Calculated properties

LDA predicts that Cd4HgTe5 (Imm2) (+1.5% uniaxial strain along [100], other dimensions held) has a hole mass (harmonic mean over directions) of 0.080 m_e, an energy relative to the unstrained cell of 1.650 meV/atom and a uniaxial stress, positive in tension of 1.045 GPa.
PBE gives MnVAs2Br2 (Pm) (at 0.5 GPa) a net moment of 0.66 μB per atom.
r2SCAN predicts that HfTa2ZrSi4 (Pmm2) (+2% biaxial strain in the (001) plane) has a longest distance from Si to its first shell of neighbours of 3.102 Å and a strain normal to the (001) plane of -2.363 %.
PBEsol gives PdCoOSe (R3m, rhombohedral) (at the lattice parameters of PdCoOTe) a density of states within about 0.2 eV of the Fermi level of 0.845 states/eV per atom, a mean Fermi velocity of 2.140 10⁵ m/s, a spin polarisation near the Fermi level of -39.61 % and a largest spin moment on one atom of 2.019 μB.
rev-vdW-DF2 gives ScZn2Se3F (P-6m2, hexagonal) (2 GPa) a volume of 17.5 Å³ per atom.
PBE predicts that RbCoPBr (Cc, monoclinic) has a largest spin moment on one atom of 1.510 μB.
RPBE gives Fe2Co3Pt3 (P4mm, tetragonal) (+1% axial strain in the [100] direction) a density of states within about 0.2 eV of the Fermi level of 0.778 states/eV per atom, a spin polarisation near the Fermi level of -47.10 % and a largest spin moment on one atom of 2.949 μB.
PBE predicts that LaAl2P (P6222, hexagonal) has an energy of formation of -0.44 eV per atom.
PBEsol gives Li2CuAlAs2 (R3m) a lattice constant a of 4.119 Å, a lattice constant c of 20.32 Å, a density of 4.244 g/cm³, a mean distance to the nearest neighbour of 2.440 Å, a shortest distance from Li to its first shell of neighbours of 2.357 Å and a longest distance from Li to its first shell of neighbours of 2.988 Å.
PBE0@PBE gives a 2D sheet of SnSb2Te4 (uniaxial strain ε_yy = +1.5%, y in-plane and ⊥ shortest lattice vector) an ionization potential of 5.22 eV.
HSE06@PBE gives GeSi2N4 (Cc) (+1% biaxial strain in the (010) plane, other dimensions held) a calculated smallest direct gap of 4.495 eV.
Experiment gives ZnTe (F-43m) a volume of 28.08 Å³/atom (diffraction). rSCAN predicts that rock-salt zinc telluride (Fm-3m, cubic) has a volume of 23.4 Å³ per atom.
B3LYP predicts that Cd2STe (P3m1) (+2% biaxial strain in the (0001) plane) has a calculated smallest direct gap of 1.167 eV.
Experiment gives Al0.4Ga0.6Sb (alloy, F-43m) a band gap of 1.16 eV (300 K, cast ingot, p-type 8.6e17 to 2.8e18 cm-3, optical). r²SCAN+rVV10 gives Ga3Al2Sb5 (Imm2) a calculated smallest direct gap of 0.928 eV.
Experimentally, GaAs (F-43m) has a Vickers hardness of 6.8 GPa (load 0.5 N, 295 K), a longitudinal speed of sound of 5.24 km/s, a transverse speed of sound of 3.35 km/s (single crystal, 300 K, piezoelectrically active shear mode) and a Debye temperature of 344 K (0 K). CHGNet 0.3.0 (machine-learned potential) gives GaAs (gallium arsenide) a Vickers hardness (empirical estimate) of 1.253 GPa, a longitudinal speed of sound in a polycrystal of 2.094 km/s, a transverse speed of sound in a polycrystal of 1.281 km/s and an elastic Debye temperature of 146.5 K.
PBEsol predicts that ordered Ge0.75Sn0.25O2 (C2/m, monoclinic) has a volume of 10.1 Å³ per atom.
PBEsol gives LiSi (lithium monosilicide) (Immm, orthorhombic) a density of states within about 0.2 eV of the Fermi level of 0.187 states/eV per atom and a mean Fermi velocity of 6.714 10⁵ m/s.
PBEsol predicts that Ti4Ru5Ni (P4/mmm) (-0.5% biaxial strain in the (110) plane) has a net moment of 0.13 μB per atom.
r2SCAN predicts that MgSnGe2N4 (Cm, monoclinic) has a lattice constant a of 8.961 Å, a lattice constant b of 5.598 Å, a lattice constant c of 5.119 Å, a density of 5.318 g/cm³, a mean distance to the nearest neighbour of 1.909 Å and a β of the conventional cell of 123.2 °.
PBEsol predicts that Zr5AlSiC3 (R3m, rhombohedral) has an energy of formation of -0.83 eV per atom.
PBEsol gives V3Nb3CN5 (Cm, monoclinic) a mean distance from the V site to its 6 nearest neighbours of 2.106 Å.
PBEsol gives ordered Hf0.25Zr0.75O2 (Amm2, orthorhombic) (+0.5% axial strain in the [100] direction) a volume of 11.0 Å³ per atom.
PET-OMat-S (machine-learned potential) gives Ru3Cu3Al2 (R-3m) a volume of 13.1 Å³ per atom.
HSE06@PBE gives K2NaCl3 (P-3m1, trigonal) ((0001) plane strained biaxially by +2.4%, remaining dimensions unchanged) a calculated band gap of 6.07 eV.
Experiment gives unstrained CeNi4Cd (F-43m) a volume of 14.72 Å³/atom (diffraction). PBE gives CeNi4Cd (F-43m, cubic) (+1.5% axial strain in the [001] direction) a volume of 14.9 Å³ per atom.
PBEsol predicts that FeZnPBr (Pm, monoclinic) has a net moment of 0.00 μB per atom.
rigid-ion Morse (force field) gives Ba2SrCaTi4O12 (I4/mmm, tetragonal) (+2% (110) biaxial strain) an energy relative to the unstrained cell of 6.452 meV/atom and a mean in-plane stress, positive in tension of 4.111 GPa.
TPSS predicts that Pb6O (P-31c, trigonal) has a density of states within about 0.4 eV of the Fermi level of 0.453 states/eV per atom.
PBE predicts that Mg2GeO4 (magnesium orthogermanate) (P-3m1, trigonal) (+0.8% axial strain in the [11-20] direction) has a mean electron mass of 0.37 electron masses.
PBE gives FeBiI (Pmn21, orthorhombic) a largest spin moment on one atom of 1.964 μB.
HSE06@PBE gives SnC (tin carbide) (P63mc, hexagonal) a calculated smallest direct gap of 1.581 eV.
PBEsol gives Cu2Co3Ni3 (P4mm) a density of states within about 0.2 eV of the Fermi level of 1.277 states/eV per atom, a spin polarisation near the Fermi level of -70.77 % and a largest spin moment on one atom of 1.824 μB.